## Pb$_5$SnS$_6$ (C2/m, No. 12)
CHGNet 0.3.0 (machine-learned potential) results
V/N: 26.9 Å³/atom

## HfGaAl$_2$ (I4/mmm, No. 139), Cd substituting for Al, substituted fraction x = 1/18
PBEsol results
substitution energy E$_{sub}$: 0.89 eV

## InGa5N5Sb (P3m1), neutral Ga vacancy (site 2 of 5), 36-atom cell
PBEsol results
DOS near E$_F$ (about ±0.4 eV): 0.123 states/eV per atom

## Fr$_4$AuBr$_3$ (Cmmm, No. 65), neutral Br antisite on the Au site, 32-atom cell, chemical potentials of the pure elements
r2SCAN results
defect formation energy: -3.57 eV

## Sn2SiGeS4Se4 (P1)
MACE-MPA-0+D3(BJ) (machine-learned potential) results
V/N: 22.2 Å³/atom

## inverse spinel Fe$_3$O$_4$
vdW-DF-cx results
DOS near E$_F$ (about ±0.4 eV): 1.153 states/eV per atom
degree of spin polarisation around E$_F$: -23.93 %
largest on-site spin moment: 3.715 μ_B
expt.: ordered moment = 4 μB (powder, for Fe, 298 K, A (tetrahedral) site, room temperature uncertain)

## rock-salt SnTe (Fm-3m), Rh substituting for Sn, 1 in 16
LMBJ results
remark: doubtful
total spin magnetic moment of the cell: 1 μ_B

## Mg$_2$CdZn$_2$Te$_5$ (I$\bar{4}$m2, No. 119), (100)-oriented surface, 6.7 Å thick layer
PBEsol results
calculated lowest direct band-gap energy E$_{dir}$: 1.708 eV

## Gd$_2$Si$_2$O$_7$ (P2$_1$/c, No. 14), (010)-oriented surface, 5.5 Å thick layer
PBEsol results
net spin moment: 1.27 Bohr magnetons per atom

## Pd$_7$InSb$_2$ (I4/mmm, No. 139), (100)-oriented surface, 4.0 Å thick layer
PBEsol results
vacuum work function: 4.77 eV

## ZrMoAl6 (P4/mmm), Nb substituting for Zr, 1 in 4
PET-OMAD-S (machine-learned potential) results
substitution energy E$_{sub}$: 0.24 eV

## Zr$_4$FeCo (I422, No. 97), neutral Zr vacancy, calculated in a cell of 24 atoms
HSE06 results
DOS near E$_F$ (about ±0.4 eV): 0.724 states/eV per atom

## ScFe$_6$Ge$_6$ (P6/mmm, No. 191), (10$\bar{1}$1)-oriented surface, 11.3 Å thick layer
PBEsol results
remark: not the ground state
DOS near E$_F$ (about ±0.2 eV): 0.847 states/eV per atom
degree of spin polarisation around E$_F$: -29.59 %
largest on-site spin moment: 1.968 μ_B

## Bi$_2$Se$_2$Te (R3m, No. 160)
evGW0@PBEsol results
calculated E$_{gap}$: 0.66 eV
expt.: Bi2Se2Te (alloy, R-3m): band gap = 0.25 eV (ARPES at 10-80 K)

## Ti$_3$Ir (Fm$\bar{3}$m, No. 225), (110)-oriented surface, 4.4 Å thick layer
r2SCAN results
average distance from each atom to its closest neighbor: 2.566 Å
film thickness measured between the outermost atomic centers: 2.760 Å
shortest interatomic distance: 2.488 Å

## Ag4GaSn (C2/m), neutral B interstitial, 24-atom cell, from the pure elements
SevenNet-l3i5 (machine-learned potential) results
defect formation energy: 1.61 eV